lanthanum iron oxide in Pm-3m / PBEsol / density of states within about 0.2 eV of the Fermi energy 0.503 states/eV per atom / spin polarization near E_F -65.62 % / maximum atom-resolved spin moment 2.366 μB; vs experiment: LaFeO3 (orthorhombic perovskite, Pnma): ordered moment = 4.6 μB (for Fe)
ordered ScSbSe1.5Te1.5 in Pm / r²SCAN+D3(BJ) / volume per atom 28.3 Å^3/atom
Au2SnSb in Imma / MS-PBEl (remark: doubtful: the k-mesh, or the interpolation on it, may be too coarse) / density of states within about 0.4 eV of the Fermi energy 0.426 states/eV per atom
Al2As3Ga2N in P-4m2, (001) biaxial strain, ε = +1.5% / r2SCAN / volume per atom 19.8 Å^3/atom
BaCuTe2 in P4/nmm / rVV10 (remark: doubtful: it includes the strain energy of another functional's geometry) / ΔH_f -0.90 eV atom⁻¹
1T-HfTe2 in P-3m1, +1.6% uniaxial strain along [11-20] / HSE06+D3(BJ) / density of states within about 0.2 eV of the Fermi energy 0.068 states/eV per atom
CrMn8Ta6V in I4/mmm / HSE06 (remark: without LO-TO splitting) / highest phonon wavenumber at q = 0 (without LO–TO splitting) 350 cm-1
AgTi7 in Fm-3m / vdW-DF2 (remark: doubtful: the average over energy may be far from the value at the Fermi level itself, and can even change the other way) / density of states within about 0.2 eV of the Fermi energy 1.906 states/eV per atom
anti-ThCr2Si2-type BiGd2O2, (001) biaxial strain, ε = +2% / LDA (VWN) / density of states within about 0.2 eV of the Fermi energy 0.152 states/eV per atom / spin polarization near E_F -11.97 % / maximum atom-resolved spin moment 6.865 μB
CSi5Sn4 in R3m, under an applied pressure of 1.5 GPa / SCAN+rVV10 / density of states within about 0.2 eV of the Fermi energy 0.065 states/eV per atom
ordered SnSe1.5Te0.5 in P-6m2 / SCAN+rVV10 (remark: doubtful: it includes the strain energy of another functional's geometry) / ΔH_f -0.06 eV atom⁻¹
Mg2RuPdZn in Imm2 / MACE-MPA-0 (machine-learned potential) (remark: doubtful: it relaxed to a cell whose proportions differ from the given one's by over 8%) / lowest optical-branch frequency at the BZ center (negative for an imaginary mode) 17.46 cm-1
Mo3Fe in Pm-3n, on the lattice of V3Fe / r2SCAN / mean NN distance 2.376 Å / average of the 14 shortest interatomic distances from the Mo site 2.682 Å
BaFS in C2/m / HSE06 (remark: doubtful) / directionally averaged hole effective mass (harmonic mean) 2.801 m0
MoRe2Te6 in C2/m, under an applied pressure of 6 GPa / r²SCAN+rVV10 / longest Mo bond length in the first coordination shell 3.353 Å / ΔV/V -10.39 %
Al3CoNi3Pt in Amm2 / r2SCAN / density of states within about 0.2 eV of the Fermi energy 0.587 states/eV per atom
CdGa2 in I4/mmm, on the lattice of InGa2 / r2SCAN / density of states within about 0.2 eV of the Fermi energy 0.396 states/eV per atom / mean magnitude of the group velocity on the Fermi surface 12.06 10⁵ m/s / elastic stiffness constant C11 31.43 GPa / elastic stiffness constant C12 37.55 GPa / elastic stiffness constant C13 43.39 GPa / elastic stiffness constant C33 43.58 GPa
ordered Ta0.75Nb0.25 in Cmcm, [001]–[100] shear strain: +3.38% / HSE06 / density of states within about 0.2 eV of the Fermi energy 1.055 states/eV per atom
F3IK2Pd in Amm2 / SevenNet-l3i5 (machine-learned potential) / Voigt–Reuss–Hill shear modulus 7.57 GPa / modulus of elasticity (Hill average) 20.00 GPa / Poisson's ratio from the Hill-averaged bulk and shear moduli 0.321 / aggregate compressional wave velocity V_P 2.689 km s⁻¹ / S-wave velocity of the polycrystalline material 1.382 km s⁻¹ / θ_D^el 164.3 K
inverse perovskite InNTi3 / r2SCAN / a-axis lattice constant 4.188 Å / ρ_calc 6.160 g/cm^3 / mean NN distance 2.267 Å / shortest In–neighbor distance in the first coordination shell 2.961 Å / longest In bond length in the first coordination shell 2.961 Å; vs experiment: a = 4.19 Å (powder), density = 6.15 g/cm³ (cubic, X-ray density)
palladium monoantimonide in Cmcm / PBEsol / density of states within about 0.4 eV of the Fermi energy 0.458 states/eV per atom
Co3AgCu4 in Cm / PBEsol / calculated band-gap energy 0.00 eV
Mg2SnSe4 in Fd-3m, +1.6% biaxial strain in the (001) plane, other dimensions held / r2SCAN / mean NN distance 2.629 Å / shortest Se–neighbor distance in the first coordination shell 2.594 Å / longest Se bond length in the first coordination shell 2.736 Å
AgIn6Sn in P4/mmm / GAM / ΔH_f 0.01 eV atom⁻¹